Simulation summary

compound  symmetry  case  method  remark  result  measured
C8H6N2O2S4  P-1  at 3 GPa  HSE06+D3  -  theoretical energy band gap 1.56 eV  -
Pd5Ni4  Immm  uniaxial strain ε = -1% along [100]  DFT-r2SCAN  -  density of electronic states g(E) within roughly 0.2 eV on either side of the Fermi level 0.930 states/eV per atom; spin polarization near the Fermi level -69.91 %; highest spin moment of any atom 1.004 μB; E_strain 0.752 meV/atom; uniaxial stress (tension positive) -1.599 GPa  -
Cd2Zr3O8  C2/m  (010) plane strained biaxially by +0.5%  DFT-HSE06  -  first-shell O bond distance (max.) 2.393 Å; strain along the (010) plane normal -0.285 %  -
CaIn2As2  P6_3/mmc  -  DFT-HSE06  -  theoretical energy band gap 0.50 eV  -
Rb2NaTa3O9  P-3m1  -  DFT-r2SCAN  doubtful  harmonic mean of the directional hole effective masses 1.518 m_0  -
C49 HfGe2  -  uniaxial strain ε = +2% along [001]  DFT-PBEsol  -  theoretical energy band gap 0.00 eV  unstrained HfGe2 (Cmcm): band gap 0 eV (a metal, no gap)
KCuC2N2  R-3m  -  DFT-HSE06  doubtful: two programs disagree under PBEsol  unit cell dimension a 4.360 Å  -
PdAu2  Fmmm  -  PET-OMat-S (machine-learned potential)  -  cell volume per atom 17.0 Å^3/atom  -
Cs2LiAlH6  Fm-3m  -  DFT-PBEsol  -  E_form -0.27 eV/atom  -
RuNiAl2  P4/mmm  +3% biaxial strain in the (100) plane  DFT-r2SCAN  -  density of electronic states g(E) within roughly 0.2 eV on either side of the Fermi level 0.223 states/eV per atom; average vF 6.403 10⁵ m/s; mean in-plane stress σ∥ (positive = tensile) 10.66 GPa  -
Sn2ZrSe5Te  P3m1  -  r²SCAN+rVV10  -  theoretical energy band gap 0.00 eV  -
rock-salt TbTe  -  (110) plane strained biaxially by +1%  LDA (VWN)  -  net magnetization 2.78 μ_B/atom  -
Ni7Sn  P-6m2  on the lattice of Ni7Ge  DFT-r2SCAN  -  net magnetization 0.41 μ_B/atom  -
Rh2CoAs  I4/mmm  -  DFT-PBEsol  -  E_form -0.13 eV/atom  -
Cu2Pt  P-3m1  -  DFT-HSE06  -  theoretical energy band gap 0.00 eV  -
delta-GaSe  -  uniaxial strain ε = -1.2% along [1-100]  HSE06+D3  -  theoretical energy band gap 2.02 eV  GaSe (P63mc): band gap 2.3 eV (film, 3 layers, 77 K, scanning tunnelling spectroscopy)
Ti2PtAl3  P6_3/mmc  +3% (0001) biaxial strain, out-of-plane dimension fixed  DFT-PBEsol  -  avg. NN distance rNN 2.658 Å; shortest Pt–X distance (X in the first shell) 2.552 Å; first-shell Pt bond distance (max.) 2.552 Å  -
Ca5Pt4  C2/m  -  MACE-MPA-0 (machine-learned potential)  -  E_form -0.86 eV/atom  -
GeS2  P42/nmc  at 1 GPa  mTASK  -  theoretical lowest direct band-gap energy E_dir 2.879 eV  -
ordered Mg0.25Cd0.25Zn0.5Se0.5S0.5  Cm  -  DFT-HSE06  -  theoretical lowest direct band-gap energy E_dir 2.461 eV; harmonic mean of the directional hole effective masses 0.583 m_0; Voigt–Reuss–Hill shear modulus 22.71 GPa; modulus of elasticity (Hill average) 60.42 GPa; polycrystalline Poisson's ratio ν (Hill average) 0.330; longitudinal sound speed in the polycrystalline material 4.564 km/s  -
Ta5Rh  Cmmm  -  WC  -  density of electronic states g(E) within roughly 0.2 eV on either side of the Fermi level 0.742 states/eV per atom  -
Zn2MnO3  P-3m1  -  rigid-ion Morse (force field)  -  cell volume per atom 9.6 Å^3/atom  -
L12 FePd3  Pm-3m  under 5 GPa pressure  DFT-HSE06  -  density of electronic states g(E) within roughly 0.2 eV on either side of the Fermi level 0.319 states/eV per atom; spin polarization near the Fermi level -51.53 %; highest spin moment of any atom 3.829 μB  FePd3 (Cu3Au type, Pm-3m) at ambient pressure: ordered moment 2.72 μB (for Fe, ordered state)
Mn4AuSn5  P4/mmm  -  BEEF-vdW  doubtful: it includes the strain energy of another functional's geometry  E_form 0.27 eV/atom  -